| Formula | Symmetry | Case | Functional | Remark | Result | experimental value |
|---|---|---|---|---|---|---|
| Cu3AgAl4O8 | R-3m | - | mTASK | - | direction-averaged hole mass m_h (harmonic mean) 1.033 mₑ | - |
| Ca3SeO6 | R-3 | - | r2SCAN | - | second-order elastic constant C13 67.98 GPa; second-order elastic constant C33 222.7 GPa; second-order elastic constant C44 50.97 GPa; isotropic Poisson ratio (VRH) 0.299; longitudinal sound speed in the polycrystalline material 7.136 km s⁻¹; isotropic aggregate V_S 3.824 km s⁻¹ | - |
| Cu4Zn5 | I4/mmm, tetragonal | -1% (001) biaxial strain | SOGGA | - | mean density of states in a window of roughly ±0.2 eV centred on E_F 0.218 states/eV per atom | - |
| ZnGa2S2TeSe | P1 | +1.6% uniaxial strain along [001] | HSE06 | - | calculated lowest direct bandgap 2.513 eV; optical transition energy (median) 6.304 eV; strain-induced change in total energy 1.448 meV per atom; tension-positive uniaxial stress 1.246 GPa | - |
| Ca3LaNP2 | Immm | - | r2SCAN | doubtful | direction-averaged hole mass m_h (harmonic mean) 0.496 mₑ | - |
| LaCoGa5 | P4/mmm | - | MACE-MPA-0 (machine-learned potential) | - | G_Hill 51.45 GPa; E_VRH 125.2 GPa; second-order elastic constant C11 153.3 GPa; second-order elastic constant C12 29.59 GPa; second-order elastic constant C13 39.97 GPa; second-order elastic constant C33 138.7 GPa | - |
| NaTaO3 | Cmmm | - | LDA | - | direction-averaged hole mass m_h (harmonic mean) 2.067 mₑ | - |
| NiAs-type AlP | P63/mmc, hexagonal | -2.25% (11-20) biaxial strain | GFN1-xTB (tight binding) | - | strain-induced change in total energy 7.299 meV per atom; half-trace of the in-plane stress tensor (compression negative) -2.935 GPa | - |
| AcCd2BiO6 | R3, rhombohedral | -3.6% (0001) biaxial strain | mBJ | - | electron effective mass 0.45 mₑ | - |
| MgGa2HfN4 | P2/m, monoclinic | - | PET-MAD-S 1.6 (machine-learned potential) | without LO-TO splitting | ω_max(Γ) 710 cm-1 | - |
| NbW2Mo8 | C2/m | -2.4% biaxial strain in the (010) plane, other dimensions held | HSE03 | - | calculated band-gap energy 0.00 eV | - |
| MoAu3Ni | C2/c, monoclinic | - | r2SCAN | - | a-axis lattice constant 4.865 Å; unit-cell edge length b 13.84 Å; lattice constant c 4.862 Å; calculated density 15.73 g/cm^3; mean nearest-neighbour (NN) spacing 2.650 Å; conventional unit cell angle β 105.9 deg | - |
| WAg5Zn4 | P4/mmm, tetragonal | - | BEEF-vdW | - | mean density of states in a window of roughly ±0.2 eV centred on E_F 0.367 states/eV per atom | - |
| ZrCdAl2 | P4/mmm, tetragonal | at the lattice parameters of ZrGaAl2 | PBEsol | - | Debye temperature Θ_D from the average sound velocity 476.4 K | - |
| Ca4ZnCu5Ga2 | Amm2, orthorhombic | - | HISS | - | mean density of states in a window of roughly ±0.4 eV centred on E_F 0.315 states/eV per atom | - |
| Sc2MnCdC | P4/mmm, tetragonal | - | SevenNet-l3i5 (machine-learned potential) | - | formation energy from the elements -0.32 eV atom⁻¹ | - |
| Pd3TaTeSe7 | Pm, monoclinic | uniaxially strained by +2.4% along [001] | rVV10 | - | calculated band-gap energy 0.00 eV | - |
| Li3RhH6 | C2/m | - | PET-OMat-S (machine-learned potential) | without LO-TO splitting | ω_max(Γ) 2001 cm-1 | - |
| Cu | Fm-3m | - | PET-MAD-S 1.6 (machine-learned potential) | - | average volume per atom 11.5 Å³ per atom | volume 11.81 Å³/atom (diffraction) |
| RbMnSb | P4/nmm, tetragonal | at the lattice parameters of RbMnAs | BEEF-vdW | - | magnetic moment 0.00 Bohr magnetons per atom | - |
| K2Te5 | C2/m, monoclinic | - | r2SCAN | - | direction-averaged hole mass m_h (harmonic mean) 0.342 mₑ; G_Hill 7.51 GPa; E_VRH 19.62 GPa; isotropic Poisson ratio (VRH) 0.306; longitudinal sound speed in the polycrystalline material 2.450 km s⁻¹ | - |
| Mg2SnSiAs4 | I-4 | +1% biaxial strain in the (100) plane | GLLB-SC | - | electron effective mass 0.14 mₑ | - |
| LaZrO2 | R-3m | - | SevenNet-l3i5 (machine-learned potential) | - | incompressibility 191 GPa | - |
| Ta2Nb2C5 | Cm, monoclinic | +1.2% (001) biaxial strain | TM | - | mean density of states in a window of roughly ±0.2 eV centred on E_F 0.389 states/eV per atom | - |
| HfSeS4 | P2/m, monoclinic | - | r2SCAN | doubtful: it includes the strain energy of another functional's geometry | formation energy from the elements -0.71 eV atom⁻¹ | - |
| ScHfP | P4/nmm, tetragonal | - | r2SCAN | - | mean density of states in a window of roughly ±0.2 eV centred on E_F 0.731 states/eV per atom; G_Hill 64.12 GPa; E_VRH 162.9 GPa; second-order elastic constant C11 166.1 GPa; second-order elastic constant C12 95.24 GPa; second-order elastic constant C13 77.15 GPa | - |
| Zr4V5 | I4/mmm, tetragonal | FM | PBEsol | doubtful | magnetic moment 0.03 Bohr magnetons per atom | - |
| VO2 | Fmm2, orthorhombic | at the lattice parameters of TaO2 | LDA | - | mean density of states in a window of roughly ±0.2 eV centred on E_F 0.688 states/eV per atom; mean carrier speed at the Fermi energy 1.688 10⁵ m/s; spin polarization near the Fermi level -24.32 %; largest local spin magnetic moment μ_spin 0.393 Bohr magnetons | - |
| Ga2Al4P5As | P3m1 | - | LDA | - | calculated band-gap energy 1.21 eV | - |
| KPb2F5 | I4/mmm, tetragonal | - | r2SCAN+rVV10 | - | second-order elastic constant C13 14.79 GPa; second-order elastic constant C33 41.70 GPa; second-order elastic constant C44 16.89 GPa; isotropic Poisson ratio (VRH) 0.254; longitudinal sound speed in the polycrystalline material 3.150 km s⁻¹; isotropic aggregate V_S 1.810 km s⁻¹ | - |
| Na2InGaTe4 | Amm2 | - | HSE06 | - | a-axis lattice constant 4.396 Å; unit-cell edge length b 8.807 Å; lattice constant c 14.98 Å; calculated density 4.244 g/cm^3; mean nearest-neighbour (NN) spacing 2.780 Å | - |
| Ca2Ti2SnO8 | C2/m, monoclinic | uniaxially strained by -1.5% along [001] | rigid-ion Morse (force field) | - | strain-induced change in total energy 1.937 meV per atom; tension-positive uniaxial stress -3.136 GPa | - |